Calculated properties

HSE06 hybrid DFT gives PdTi3O8 [P2/m] a theoretical minimum direct band gap of 1.75 eV and a ρ_calc of 5.08 g cm⁻³.

r2SCAN meta-GGA gives Cs2MgAu4 [Pnma] a formation enthalpy of -0.3 eV atom⁻¹.

r2SCAN meta-GGA gives ZrTa3B6 [Amm2] a G of 227 GPa and a Young's modulus of 539 GPa.

r2SCAN+rVV10 gives NbSbSe4 [P-1] a formation enthalpy of -0.6 eV atom⁻¹.

r2SCAN meta-GGA predicts that Cu5ScO4 [P-3m1] has a formation enthalpy of -1.3 eV atom⁻¹.

r2SCAN meta-GGA predicts that Fe4Be23B4 [R-3m] has a mean atomic volume of 8 Å³/atom.

r2SCAN+DMFT at 600 K with a fixed double counting, paramagnetic predicts that HfCoRhSn [F-43m] (double counting: fixed, bands: r2scan, kelvin: 600) has a band gap of the paramagnetic state from DMFT of 0.0 eV, a maximum persistent local magnetic moment along one axis in the paramagnetic state (DMFT) of 0.88 μB and a largest equal-time local moment ⟨m_z²⟩^(1/2) from dynamical mean-field theory (DMFT) of 1.51 μB.

r2SCAN+rVV10 gives Al3NTe3 [C2221] a ρ_calc of 4.31 g cm⁻³, a decomposition energy (negative if stable) of 162 meV/atom, an E_coh of 4.06 eV atom⁻¹ and a N(E_F) of 0.08 per eV per atom.

Measurements on CrNbO4 (alloy, P42/mnm) find a band gap of 2.39 eV (UV-vis diffuse reflectance). r2SCAN+U gives CrNbO4 [I41md] a theoretical minimum direct band gap of 2.30 eV.

r2SCAN meta-GGA predicts that MnFe3PtB4 [P42mc] has a maximum spin polarization of the current over all directions of 6 %, a max. AM spin splitting of 0.77 eV, an average altermagnetic spin splitting of 0.132 eV and a stabilization energy of the best altermagnetic state over the best non-altermagnetic state of 11.5 meV per magnetic atom.

r2SCAN+rVV10 gives SiP2N4S [P21] a mean atomic volume of 13 Å³/atom.

r2SCAN meta-GGA predicts that CoAg6Sn [R-3m] has a ρ_calc of 9.84 g cm⁻³, a decomposition energy (negative if stable) of 158 meV/atom, an E_coh of 2.99 eV atom⁻¹ and a N(E_F) of 0.32 per eV per atom.